When CdI2-type germanium(II) iodide is calculated with DFT (LDA), the cell volume per atom is 33 A^3/atom. When GeI2 (P-6m2) is measured, the volume is 32.94 Å³/atom (diffraction).
When orthorhombic Ba2SrMgS4 (Cmmm) is calculated with PET-OMat-S (machine-learned potential), the lowest q = 0 optical phonon frequency ν_opt (minus sign if imaginary) is -124.2 cm^-1.
When tetragonal HfTaGa (P4/nmm) is calculated with TM, the calculated E_gap is 0.0 eV.
We ran r²SCAN+rVV10 on orthorhombic HfTiCo2W2 (Imm2) and found that its cell volume per atom is 15 A^3/atom.
We ran DFT-PBEsol on Pt4Pd3Si (I4/mmm) and found that its cell volume per atom is 14 A^3/atom.
We ran DFT (r2SCAN) on cubic VRhSn (F-43m) and found that its density is 8.320 g/cm3, its nearest-neighbor distance averaged over all atoms is 2.604 Å, its cell parameter a is 6.015 Å and its V-site bond length averaged over the 4 nearest neighbours is 2.604 Å.
When trigonal Na2PtO2 (P-3m1) is calculated with RPA@r²SCAN (remark: doubtful: it includes the strain energy of another functional's geometry), the ΔHf is -0.6 eV/atom.
When rhombohedral Mg4ZnSe5 (R3m) (at 6 GPa) is calculated with DFT (r2SCAN) (remark: without LO-TO splitting), the top zone-centre optical mode is 373 cm^-1.
When Cd2SnSiP4 (I-42m) is calculated with DFT-PBEsol (remark: doubtful: the gap is so narrow that the bands may be inverted), the conduction-band effective mass is 0.06 m₀.
When tetragonal LaRh2B2O (I4/mmm) (+3% shear strain between [110] and [001]) is calculated with vdW-DF3-opt1, the DOS within ~0.2 eV of EF is 0.353 states/eV per atom, the strain energy is 3.277 meV per atom and the tangential stress is 2.785 GPa.
We ran SevenNet-l3i5 (machine-learned potential) on Li6OTe2 (Fm-3m) and found that its incompressibility is 25 GPa.
We ran LAK on rhombohedral K4CdAs2 (R-3m) (at 6 GPa) and found that its harmonic mean of the directional hole effective masses is 2.266 m₀.
We ran hybrid DFT (HSE06) on IrAsSe (P213) and found that its calculated E_gap is 2.2 eV.
When AgTeO3 (P21/m) is calculated with DFT (r2SCAN), the cell volume per atom is 14 A^3/atom.
We ran DFT (r2SCAN) on tetragonal MoIr (P4/mmm) and found that its cell volume per atom is 15 A^3/atom. Measurements on MoIr (Pmma) find a volume of 14.64 Å³/atom (diffraction).
When tetragonal lithium scandium oxide (I-42d) is calculated with DFT (r2SCAN), the static k value is 8.
When monoclinic GeClBr (C2/m) (at 1 GPa) is calculated with r²SCAN+rVV10, the cell volume per atom is 27 A^3/atom.
When zinc-blende MgSe (F-43m) (at 1 GPa) is calculated with DFT-PBEsol, the polycrystalline Poisson's ratio ν (Hill average) is 0.373, the polycrystalline P-wave velocity is 4.624 km s⁻¹, the aggregate shear-wave velocity VS is 2.082 km s⁻¹ and the Debye temperature from elastic constants is 237.1 K.
When monoclinic yttrium monosilicide (P21/m) is calculated with PET-OMAD-S (machine-learned potential), the Hill-averaged shear modulus GH is 60.95 GPa, the Young's modulus E in the Hill approximation is 148.6 GPa, the polycrystalline Poisson's ratio ν (Hill average) is 0.219, the polycrystalline P-wave velocity is 6.061 km s⁻¹, the aggregate shear-wave velocity VS is 3.634 km s⁻¹ and the Debye temperature from elastic constants is 433.5 K.
We ran hybrid DFT (HSE06) on La2AlGa (Pm) and found that its calculated E_gap is 0.0 eV.
When triclinic BeAl2Te3Se (P1) (+3% uniaxial strain along [100]) is calculated with MGGAC, the calculated lowest direct bandgap is 2.619 eV.
When orthorhombic CoNiPd (Imm2) is calculated with hybrid DFT (HSE06), the calculated E_gap is 0.0 eV.
When delafossite copper aluminum dioxide (R-3m) (+2% biaxial strain in the (10-10) plane) is calculated with HSE06+BSE, the excitation energy of the lowest-lying bright excitonic state is 3.543 eV and the real part of the complex refractive index at 589 nm with excitonic effects is 2.466.
When tetragonal CaAgIn5 (P4/mmm) is calculated with DFT-PBEsol, the lowest q = 0 optical phonon frequency ν_opt (minus sign if imaginary) is 52.02 cm^-1, the phonon-limited basal-plane resistivity at 300 K is 15.83 uOhm cm, the phonon contribution to the c-axis resistivity at 300 K is 21.92 uOhm cm, the electron-phonon mass enhancement parameter λ is 0.639 and the mean free path of electrons at 300 K is 7.092 nm.
We ran DFT (r2SCAN) on Mg2CdZnSe2S2 (Amm2) and found that its density is 3.845 g/cm3, its nearest-neighbor distance averaged over all atoms is 2.449 Å, its cell parameter a is 4.085 Å, its b lattice parameter is 8.226 Å, its c lattice constant is 11.53 Å and its Se–neighbour distance averaged over the 4 closest atoms is 2.548 Å.
We ran DFT (LDA) on tetragonal Ga4SnSb2Te (I-42m) and found that its cell volume per atom is 28 A^3/atom.
We ran MACE-MPA-0 (machine-learned potential) on L21 TiFe2Ga and found that its lowest q = 0 optical phonon frequency ν_opt (minus sign if imaginary) is 222.5 cm^-1.
When triclinic NaLi3Zn2Ge2Se8 (P1) is calculated with DFT-PBEsol, the incompressibility is 35 GPa.
When triclinic Na2InAlSe3S (P1) is calculated with DFT (r2SCAN), the S–neighbour distance averaged over the 4 closest atoms is 2.574 Å.
We ran hybrid DFT (HSE06) on cubic Mg2HfO4 (Fd-3m) (at 16 GPa) and found that its calculated E_gap is 6.5 eV.
We ran M08-HX on triclinic Be2Al2Si2P5N (P1) (-3.6% uniaxial strain along [100], other dimensions held) and found that its calculated lowest direct bandgap is 4.002 eV.
When tetragonal InAl2NP2 (I-4m2) is calculated with DFT (LDA) (remark: doubtful: it includes the strain energy of another functional's geometry), the ΔHf is -0.5 eV/atom.